GGA-PBEsol predicts that half-Heusler ScPdSb has a minimum optical phonon frequency ω_min at the Γ point (imaginary modes negative) of 174.2 1/cm.

LDA gives In2TeSe in P-6m2 a minimum optical phonon frequency ω_min at the Γ point (imaginary modes negative) of 10.29 1/cm.

Experimentally, Si3N4 (P63/m) has an electronic permittivity of 4. GGA-PBE predicts that beta-silicon nitride (input structure in space group P63/m) has a minimum optical phonon frequency ω_min at the Γ point (imaginary modes negative) of 176.4 1/cm and a mean electronic dielectric constant ε∞ of 4.272.

SevenNet-l3i5 (machine-learned potential) gives the Nb-Pt-Cu compound Nb2PtCu in P4/mmm a minimum optical phonon frequency ω_min at the Γ point (imaginary modes negative) of 102.1 1/cm.

Measurements on La2O3 (P-3m1) find an electronic permittivity of 4 (refractive index squared) and a refractive index of 2.03 (at 589 nm, only one index listed). GGA-PBEsol gives hexagonal lanthanum oxide a minimum optical phonon frequency ω_min at the Γ point (imaginary modes negative) of 103.9 1/cm, a mean electronic dielectric constant ε∞ of 4.873, a zero-frequency electronic refractive index (directional average) of 2.207 and a birefringence (ne − no) of -0.016.

As measured, unstrained SrFBr (P4/nmm) has a refractive index of 1.711 (powder, at 589 nm, along c, grain immersion in white light). GGA-PBEsol gives matlockite-type SrFBr in P4/nmm (shear strain of +1.8% between the [001] and [110] directions) a minimum optical phonon frequency ω_min at the Γ point (imaginary modes negative) of 90.59 1/cm, a mean electronic dielectric constant ε∞ of 3.330 and a zero-frequency electronic refractive index (directional average) of 1.825.

GGA-PBEsol predicts that Cs2ZnS2O6 in R-3m has a minimum optical phonon frequency ω_min at the Γ point (imaginary modes negative) of 78.99 1/cm.

PET-OMAD-S (machine-learned potential) predicts that Na4Sb3Br3 in Cm has a minimum optical phonon frequency ω_min at the Γ point (imaginary modes negative) of -50.81 1/cm.